Computed values

Ge3Pb (P63mc) / PET-OMat-S (machine-learned potential) / formation energy 0.18 eV/atom
6H-silicon carbide, +1% uniaxial strain along [11-20], other dimensions held / WC / hole mass (harmonic mean over directions) 0.629 m_e; vs experiment: unstrained SiC (6H, P63mc): hole mass = 1 m_e
AlFeNiRu (F-43m) / PET-OMat-S (machine-learned potential) / volume 12.7 Å³/atom
4H-zinc sulfide (P63mc) / PET-OMat-S (machine-learned potential) / formation energy -0.82 eV/atom; vs experiment: ZnS (sphalerite, F-43m): formation enthalpy = -202.9 kJ/mol (298 K)
KMn4NaO9 (C2/m) / PBE+U / net magnetic moment 0.80 μB/atom
wurtzite gallium nitride, +1.2% uniaxial strain along [1-100] / optB88-vdW / lowest optical phonon at the zone centre (negative if imaginary) 133.4 cm⁻¹
ReS4W (Pm) / PBE+rVV10L (remark: doubtful: it includes the strain energy of another functional's geometry) / formation energy -0.64 eV/atom
CdGe2O6Zn (R3) / DFT (PBE) (remark: doubtful: it includes the strain energy of another functional's geometry) / formation energy -1.43 eV/atom
rhombohedral AgBiSe2 (R-3m), +3.6% uniaxial strain along [11-20], other dimensions held / DFT (PBEsol) (remark: without LO-TO splitting) / highest zone-center phonon frequency 148 cm-1
CuAu-ordered GaInP2 / B3LYP / theoretical band gap 1.87 eV; vs experiment: GaInP2 (alloy, F-43m): band gap = 1.9 eV (295 K)
NbSi4W (Cmmm) / DFT (PBEsol) / volume 13.9 Å³/atom
CrHf5N6 (P4/mmm) / MACE-MPA-0 (machine-learned potential) / formation energy -1.58 eV/atom
Ba2O9Sn3Sr (P4/mmm), +3% biaxial strain in the (001) plane / DFT (PBEsol) / volume 14.4 Å³/atom
Co8NbTi3 (P-4m2), -2% uniaxial strain along [110] / DFT (PBEsol) / density of states within about 0.4 eV of the Fermi level 1.412 states/eV per atom / energy relative to the unstrained cell 4.164 meV/atom / uniaxial stress, positive in tension -5.449 GPa
Ni2In-type Cu2In, at 10 GPa / MACE-MPA-0 (machine-learned potential) / volume 14.3 Å³/atom
NbTe8W3 (Pmm2) / rev-vdW-DF2 / volume 25.7 Å³/atom
S2Se2TiZr (P3m1), -3% biaxial strain in the (0001) plane / PBE+D3(BJ) / strain normal to the (0001) plane 1.594 %
Ru3Si2Y (P6/mmm), -1% biaxial strain in the (11-20) plane / DFT-LDA / volume 15.4 Å³/atom
BaCCd2Te (P3m1) / PET-MAD-S 1.6 (machine-learned potential) / shear modulus (Hill average) 26.15 GPa / Young's modulus (Hill average) 66.91 GPa / elastic constant C11 77.64 GPa / elastic constant C12 32.44 GPa / elastic constant C13 35.82 GPa / elastic constant C33 93.56 GPa
Ti5TaAl2C4 (P3m1), +2.4% biaxial strain in the (0001) plane, other dimensions held / r2SCAN meta-GGA / mean distance to the nearest neighbour 2.270 Å / shortest distance from Al to its first shell of neighbours 2.912 Å / longest distance from Al to its first shell of neighbours 3.156 Å
ZrSn3O6 (P4/mmm) / DFT (PBE) (remark: doubtful: it includes the strain energy of another functional's geometry) / formation energy -1.78 eV/atom
titanium monosilicide (Cmmm), -4.5% biaxial strain in the (001) plane, other dimensions held / DFT (PBEsol) / density of states within about 0.2 eV of the Fermi level 0.470 states/eV per atom / energy relative to the unstrained cell 61.91 meV/atom / mean in-plane stress, positive in tension -17.06 GPa
GaPSZn (R3m), -1.5% biaxial strain in the (0001) plane / HSE06@PBE / theoretical band gap 2.55 eV
Ge2VSbTe5 (P3m1) / LDA (VWN) / theoretical band gap 0.00 eV